According to GGA-PBE, Sc2Fe12GaGe11 [P-6m2] has a net magnetic moment μ of 0.0 μB per atom. According to GGA-PBEsol, PdRuSi [P-62m] (+1% biaxial strain in the (0001) plane) has a net magnetic moment μ of 0.1 μB per atom. According to GGA-PBE, CrTiO$_{3}$ [R3c] has a net magnetic moment μ of 0.4 μB per atom. At the r²SCAN level, Al$_{3}$Co [R$\bar{3}$m] shows a net magnetic moment μ of 0.2 μB per atom. According to GGA-PBEsol, Pd$_{2}$Co$_{2}$Fe$_{3}$ [R3m] has a net magnetic moment μ of 1.7 μB per atom. According to WC, FeCo [R$\bar{3}$m] has a net magnetic moment μ of 0.0 μB per atom. In experiments on FeCo (Pm-3m), the saturation moment per atom is 2.42 μB (ordered alloy). According to PBE+U, FeTlF$_{4}$ [C2/c] has a net magnetic moment μ of 0.0 μB per atom. According to HSE, a nanosheet of TiBr$_{3}$ has a net magnetic moment μ of 0.2 μB per atom. According to r²SCAN+rVV10, SnVS$_{3}$Se [P3m1] has a net magnetic moment μ of 0.2 μB per atom. At the GGA-PBE level, Fe3Ni4Hg [Pmmm] shows a net magnetic moment μ of 1.3 μB per atom. According to r²SCAN, Ba2ZrRuO6 [Fm-3m] has a net magnetic moment μ of 0.2 μB per atom. At the GGA-PBE level, Co2PdNi [P-6m2] shows a net magnetic moment μ of 1.2 μB per atom. At the GGA-PBE level, Fe$_{2}$LaGeSi [P4/nmm] shows a net magnetic moment μ of 0.5 μB per atom. At the PBE+U level, NiCrY$_{2}$O$_{6}$ [P2$_{1}$/c] shows a net magnetic moment μ of 0.4 μB per atom. At the GGA-PBE level, a nanosheet of VAsBr shows a net magnetic moment μ of 0.2 μB per atom. At the r²SCAN level, CoNi [P4/mmm] shows a net magnetic moment μ of 1.3 μB per atom. As measured, CoNi (Fm-3m) has a saturation moment per atom of 1.2 μB (extrapolated to 0 K and infinite field, magnetic induction). At the GGA-PBEsol level, RuTiO$_{4}$ [Pmn2$_{1}$] shows a net magnetic moment μ of 0.0 μB per atom. According to GGA-PBEsol, Fe$_{2}$KSb$_{2}$ [I4/mmm] has a net magnetic moment μ of 0.8 μB per atom. According to WC, NiCo$_{7}$Fe$_{8}$ [P4/mmm] (biaxially strained by +1% in the (001) plane, cell otherwise fixed) has a net magnetic moment μ of 2.2 μB per atom. At the WC level, tetrataenite (FeNi) (+5.4% shear deformation between [110] and [001]) shows a net magnetic moment μ of 1.6 μB per atom. Experimentally, unstrained FeNi (alloy, Fm-3m) has a saturation moment per atom of 1.64 μB (magnetic induction). According to r²SCAN, MnK$_{2}$S$_{2}$ [Ibam] (remark: not the ground state) has a net magnetic moment μ of 1.0 μB per atom. At the r²SCAN level, CrHfN$_{2}$ [P3m1] shows a net magnetic moment μ of 0.7 μB per atom. At the r²SCAN level, MnCu$_{3}$F$_{6}$ [R$\bar{3}$] shows a net magnetic moment μ of 0.1 μB per atom. At the GGA-PBE level, Ni$_{4}$HCl [P$\bar{1}$] (in the V$_{4}$HCl lattice) shows a net magnetic moment μ of 0.4 μB per atom.